1. Ho-Mn-Ga compound Ho$_2$MnGa$_{10}$ in I4/mmm, No. 139: DFT-PBE unit-cell edge length a 4.211 angstrom, unit-cell edge length c 28.11 angstrom
2. hafnium tin sulfide (HfSnS$_4$) in P3m1, No. 156, +0.75% shear strain between [1-100] and [11-20]: rev-vdW-DF2 computed band gap 1.04 eV
3. delta-Al$_3$Ni$_2$: DFT-r2SCAN N(E) within ~0.2 eV of E$_F$ 0.244 states/eV per atom
4. Cd$_2$HgSSe$_2$ in I-4m2, No. 119: SevenNet-l3i5 (machine-learned potential) bulk modulus B$_0$ 47 GPa
5. Ge4SSeTe2, nanosheet, in-plane ε_xx = ε_yy = +3%: rev-vdW-DF2 VBM depth below vacuum 4.80 eV
6. S in P3$_2$21, No. 154: GW (G0W0@PBE) computed band gap 3.36 eV [measured: S (Fddd): band gap = 2.6 eV (300 K)]
7. lithium zinc nitride (LiZnN) in P2$_1$/c, No. 14: DFT-PBEsol mass per unit volume 4.325 g/cc, average nearest-neighbour interatomic distance 1.950 angstrom, unit-cell edge length a 4.701 angstrom, cell length b 5.155 angstrom, unit-cell edge length c 7.069 angstrom, conventional-cell β 129.3 deg [measured: LiZnN (antifluorite type, F-43m): density = 4.61 g/cm³]
8. barium tin lead oxide (Ba$_2$SnPbO$_6$) in P4/mmm, No. 123: DFT-PBE (remark: doubtful) N(E) within ~0.2 eV of E$_F$ 0.041 states/eV per atom
9. AlBN$_2$ in P3m1, No. 156, +1% biaxial strain in the (0001) plane: DFT-PBE m$_h$* (harmonic average over directions) 0.815 m0
10. strontium zirconium hafnium oxide (Sr$_3$Zr$_2$HfO$_9$) in P4/mmm, No. 123: DFT-PBE (remark: doubtful) m$_h$* (harmonic average over directions) 1.283 m0
11. tantalum carbide (TaC) in F-43m, No. 216: SevenNet-0 (machine-learned potential) average volume per atom 14.1 A^3/atom [measured: TaC (Fm-3m): volume = 11.04 Å³/atom (diffraction)]
12. L12 AgAu3 in Pm-3m, +0.5% biaxial strain in the (001) plane: DFT-PBEsol mass per unit volume 17.17 g/cc, average nearest-neighbour interatomic distance 2.874 angstrom, shortest Au nearest-neighbour distance 2.874 angstrom, longest Au–neighbour distance in the first coordination sphere 2.892 angstrom, lattice strain perpendicular to the (001) planes -0.740 %
13. lithium manganese oxide (LiMnO$_2$) in Fddd, No. 70: DFT-PBEsol largest on-site spin moment 3.010 μB [measured: LiMnO2 (Pmmn): ordered moment = 3.69 μB (for Mn, 11 K, neutron powder diffraction)]
14. BaLuO$_2$I in Cmcm, No. 63: DFT-PBEsol lowest ω$_{opt}$(Γ) (< 0 if imaginary) 31.79 1/cm, ε$_∞$ (isotropic average) 4.326, isotropically averaged refractive index n(λ → ∞) 2.080
15. lithium tantalum oxide (Li$_5$TaO$_5$) in C2/m, No. 12: LAK E$_{form}$ -2.59 eV per atom
16. magnesium cadmium telluride (MgCd$_2$Te$_3$) in P3m1, No. 156, -1.2% uniaxial strain along [11-20]: MACE-MPA-0 (machine-learned potential) strain-induced change in total energy 0.553 meV atom⁻¹, uniaxial normal stress (compression negative) -0.413 GPa
17. W-Co-Pt compound W$_2$CoPt in Pmm2, No. 25, at 2 GPa: DFT (LDA) N(E) within ~0.2 eV of E$_F$ 0.553 states/eV per atom, Fermi-surface average of v$_F$ 4.587 10⁵ m/s
18. Ni in Fm-3m: DFT-r2SCAN magnetic moment 0.75 Bohr magnetons per atom [measured: saturation moment per atom = 0.616 μB (extrapolated to 0 K)]
19. In$_2$Sb$_2$S$_3$Te$_3$ in Cm, No. 8: LAK electron band mass 0.32 m0
20. hafnium iridium silicide (Hf$_3$IrSi$_4$) in Pm, No. 6: r2SCAN+rVV10 N(E) within ~0.2 eV of E$_F$ 0.348 states/eV per atom
21. ZrSnSSe$_3$, two-dimensional crystal, +3.6% uniaxial strain along a shortest lattice vector: DFT-PBE 2D uniaxial stress σ (positive in tension) 1.393 N/m
22. SnGe$_4$SeTe$_4$ in Cm, No. 8, -1% biaxial strain in the (010) plane: DFT-PBE m$_h$* (harmonic average over directions) 0.202 m0
23. MgScSe2I in P2/m: DFT-PBEsol (remark: doubtful) ε$_∞$ (isotropic average) 8.178, isotropically averaged refractive index n(λ → ∞) 2.860
24. CdSiO$_3$ in C2/m, No. 12: DFT-PBEsol electron band mass 0.28 m0